LDA gives ordered In0.5Al0.5As0.5Sb0.5 (space group P3m1) (-2% uniaxial deformation along [11-20]) a unit-cell parameter a of 4.265 Å, a unit cell dimension c of 7.105 Å, a density ρ of 5.092 g cm⁻³, an avg. NN distance rNN of 2.580 Å, a minimum first-shell distance around As of 2.530 Å and a maximum first-shell bond length around arsenic of 2.614 Å.

PBEsol predicts that ordered AlP0.5As0.25Sb0.25 (space group Pmm2) has a unit-cell parameter a of 4.022 Å, a lattice constant b of 8.055 Å, a unit cell dimension c of 5.691 Å, a density ρ of 3.301 g cm⁻³ and an avg. NN distance rNN of 2.434 Å.

PBEsol gives TiTa2NbCo8 (space group R3m) (-0.8% uniaxial strain along [0001]) a unit-cell parameter a of 4.692 Å, a unit cell dimension c of 22.76 Å, a density ρ of 11.19 g cm⁻³, an avg. NN distance rNN of 2.443 Å, a minimum first-shell distance around Co of 2.318 Å and a maximum first-shell bond length around cobalt of 2.373 Å.

PBE gives FeCuCdAl (space group P4mm) (at 8 GPa) a unit-cell parameter a of 2.828 Å, a unit cell dimension c of 6.867 Å, a density ρ of 7.826 g cm⁻³, an avg. NN distance rNN of 2.573 Å and a ⟨dNN⟩ (Cd site, 12-fold coordination) of 2.788 Å.

PBEsol gives ordered Hf0.125Ti0.875Si (space group Pmmm) a unit-cell parameter a of 3.647 Å, a lattice constant b of 7.618 Å, a unit cell dimension c of 8.375 Å, a density ρ of 5.269 g cm⁻³ and an avg. NN distance rNN of 2.627 Å.

PBE+D3(BJ) gives ordered Hf0.5Zr0.5S2 (space group P-3m1) a unit-cell parameter a of 3.616 Å, a unit cell dimension c of 22.94 Å, a density ρ of 5.086 g cm⁻³, an avg. NN distance rNN of 2.546 Å, a minimum first-shell distance around Zr of 2.553 Å and a maximum first-shell bond length around zirconium of 2.553 Å.

PBEsol predicts that Zr4CAs4 (space group I4/mmm) (biaxially strained by -3.6% in the (001) plane) has a unit-cell parameter a of 4.472 Å, a unit cell dimension c of 22.58 Å, a density ρ of 4.976 g cm⁻³, an avg. NN distance rNN of 2.482 Å, a minimum first-shell distance around As of 2.603 Å and a maximum first-shell bond length around arsenic of 2.806 Å.

rev-vdW-DF2 predicts that VSn3S7Se (space group P3m1) (-1% biaxial strain in the (0001) plane) has a unit-cell parameter a of 3.586 Å, a unit cell dimension c of 23.62 Å, a density ρ of 4.485 g cm⁻³, an avg. NN distance rNN of 2.544 Å, a minimum first-shell distance around Sn of 2.567 Å and a maximum first-shell bond length around tin of 2.675 Å.

PBE+D3(BJ) gives ordered In0.5Ga0.5Se (space group P-3m1) (biaxially strained by +2.4% in the (0001) plane) a unit-cell parameter a of 3.987 Å, a unit cell dimension c of 16.15 Å, a density ρ of 5.117 g cm⁻³, an avg. NN distance rNN of 2.592 Å, a minimum first-shell distance around Ga of 2.546 Å and a maximum first-shell bond length around gallium of 2.629 Å.

PBEsol gives PtSn3P2 (space group P1) a unit-cell parameter a of 5.395 Å, a lattice constant b of 6.043 Å, a unit cell dimension c of 8.847 Å, a density ρ of 7.517 g cm⁻³, an avg. NN distance rNN of 2.498 Å and a minimum first-shell distance around Sn of 2.531 Å.

r²SCAN predicts that YBCO (YBa2Cu3O7) (+0.5% biaxial strain in the (001) plane) has a unit-cell parameter a of 3.830 Å, a lattice constant b of 3.893 Å, a unit cell dimension c of 11.59 Å, a density ρ of 6.402 g cm⁻³, an avg. NN distance rNN of 2.079 Å and a minimum first-shell distance around O of 1.850 Å. Experiment gives YBa2Cu3O7 (Pmmm) a = 3.82, b = 3.88, c = 11.662 Å (diffraction, on the paper's own axes). Experiment gives unstrained YBa2Cu3O7 (Pmmm) a density of 6.3 g/cm³.

PBEsol gives Sr2TiRuO6 (space group P4/mmm) a unit-cell parameter a of 3.884 Å, a unit cell dimension c of 7.841 Å, a density ρ of 5.899 g cm⁻³ and an avg. NN distance rNN of 2.098 Å.